Computed values

Compound  Space group  expt.  Theory  Remark  Calculated band gap [eV]
YZnAsO  No. 186  YZnAsO (P4/nmm): band gap 1.9 eV (optical)  HSE06  -  1.96
RbSc3Ta2W2O16  No. 12  -  HSE06  -  4.46
Cu2ZnSiTe4  No. 33  Cu2ZnSiTe4 (stannite, I-42m): band gap 1.47 eV (300 K, direct)  HSE06  -  1.49
SrMo2O4(AsO4)2  No. 14  -  HSE06  -  4.34
Nb6Sn3C4  P-31m  -  r2SCAN+rVV10  -  0.00
LiMg2AsI2  P-3m1  -  HSE06  -  2.88
La2O2(O2)  C2/m  -  TASK  -  4.61
Ca8Ta16O31  No. 8  -  HSE06  -  1.84
ThSi2N2  P-3m1  -  HSE06  -  0.23
Cs6MgGe8  No. 205  -  HSE06  -  2.06
Ba2Sn3O8  No. 12  -  HSE06  -  3.86
Sn9As6OS2  No. 8  -  r²SCAN  -  0.00
Bi2Se3  P63mc  Bi2Se3 (tetradymite type, R-3m): band gap 0.28 eV  r2SCAN+rVV10  without spin-orbit coupling  0.66
Ca7Mg16BeF48  Cm  -  r2SCAN0  -  9.82
lanthanum borate (LaBO3)  No. 15  -  HSEsol  -  6.58
Ba2HgSe2  No. 132  -  HSE06  -  1.75
Ba2Be2ThO6  No. 12  -  HSE06  -  5.35
lithium tantalate (LiTaO3)  No. 62  LiTaO3 (R3c): band gap 4.71 eV (UV absorption edge)  HSE06  -  4.16
Ba2ZnO2Cl2  No. 64  -  HSE06  -  4.49
aluminum molybdate (Al2Mo3O12)  No. 230  -  r2SCAN+U+rVV10  -  4.13
Pd5Tl3  No. 164  -  r²SCAN  -  0.00
Rb2Cu2HfSe4  No. 132  -  HSE06  -  2.81
calcium ferrate(IV) (CaFeO3)  No. 14  -  HSE06  -  0.90
In3SbO6  No. 148  -  HSE06  -  3.47
La2MgO4  No. 64  -  HSE06  -  4.85
Li6UHf2N6  No. 162  -  HSE06  -  0.97
Rb3BiSe3  No. 198  -  HSE06  -  2.89
In2SeS2  No. 70  -  HSE06  -  1.13
Na12Ag3GaCl16  No. 229  -  HSE06  -  3.54
Ca2HgN  No. 63  -  r2SCAN+rVV10  -  0.00
KPt2Te3  R-3m  -  HSE06  -  0.85
SrBi2O4  No. 12  -  HSE06  -  3.71